Calculated properties

MACE-MPA-0 (machine-learned potential) predicts that Cd<sub>3</sub>PbS<sub>4</sub> in Cm, no. 8 (biaxially strained by +2% in the (100) plane) (remark: without LO-TO splitting) has a maximum zone-center phonon frequency (no LO-TO splitting) of 271 1/cm.

HISS predicts that L12 TaIr3 in Pm-3m (at 2 GPa) (remark: without LO-TO splitting) has a maximum zone-center phonon frequency (no LO-TO splitting) of 201 1/cm.

SevenNet-0+D3(BJ) (machine-learned potential) gives Cs2Cd2SSe2 in C2/m (+2% biaxial strain in the (100) plane) (remark: without LO-TO splitting) a maximum zone-center phonon frequency (no LO-TO splitting) of 285 1/cm.

HSE12 predicts that Au7Sn in Fm-3m (remark: without LO-TO splitting) has a maximum zone-center phonon frequency (no LO-TO splitting) of 139 1/cm.

SevenNet-l3i5+D3(BJ) (machine-learned potential) predicts that CdSbO<sub>2</sub>F in P2<sub>1</sub>/m, no. 11 (biaxially strained by -0.5% in the (100) plane) (remark: without LO-TO splitting) has a maximum zone-center phonon frequency (no LO-TO splitting) of 639 1/cm.

HSE12s predicts that CoPt2Cu in P4/mmm (remark: without LO-TO splitting) has a maximum zone-center phonon frequency (no LO-TO splitting) of 230 1/cm.

hybrid DFT (HSE06) gives ordered In<sub>0.5</sub>Al<sub>0.5</sub>O in Pna2<sub>1</sub>, no. 33 (remark: without LO-TO splitting) a maximum zone-center phonon frequency (no LO-TO splitting) of 925 1/cm.

DFT (LDA) predicts that InAg<sub>2</sub>Ca in Fm-3m, no. 225 (under 3 GPa pressure) (remark: without LO-TO splitting) has a maximum zone-center phonon frequency (no LO-TO splitting) of 225 1/cm.

HSE06+D3(BJ) gives Zr<sub>2</sub>SnS<sub>2</sub>Se<sub>4</sub> in C2, no. 5 (remark: without LO-TO splitting) a maximum zone-center phonon frequency (no LO-TO splitting) of 318 1/cm.

DFT (r2SCAN) gives BeHgCdTe3 in Imm2 (remark: without LO-TO splitting) a maximum zone-center phonon frequency (no LO-TO splitting) of 422 1/cm.

PET-OMAD-S (machine-learned potential) predicts that CSi<sub>3</sub> in R3m, no. 160 (remark: without LO-TO splitting) has a maximum zone-center phonon frequency (no LO-TO splitting) of 768 1/cm.

DFT (r2SCAN) gives Zn<sub>4</sub>HgCdSe<sub>6</sub> in P3m1, no. 156 (remark: without LO-TO splitting) a maximum zone-center phonon frequency (no LO-TO splitting) of 236 1/cm.

DFT (r2SCAN) gives LaEuPo2 in P4/mmm (+0.75% shear strain between [001] and [100]) (remark: without LO-TO splitting) a maximum zone-center phonon frequency (no LO-TO splitting) of 123 1/cm.

DFT (PBEsol) predicts that MgTiZnGa in Pmmm (remark: without LO-TO splitting) has a maximum zone-center phonon frequency (no LO-TO splitting) of 324 1/cm.

DFT (PBEsol) gives rhombohedral TiBaO<sub>3</sub> (remark: without LO-TO splitting) a maximum zone-center phonon frequency (no LO-TO splitting) of 513 1/cm. As measured, it has a highest zone-centre phonon of 522 cm⁻¹ (single crystal, Raman scattering).

DFT (PBEsol) predicts that Hf3TaC4 in Cmmm (remark: without LO-TO splitting) has a maximum zone-center phonon frequency (no LO-TO splitting) of 721 1/cm.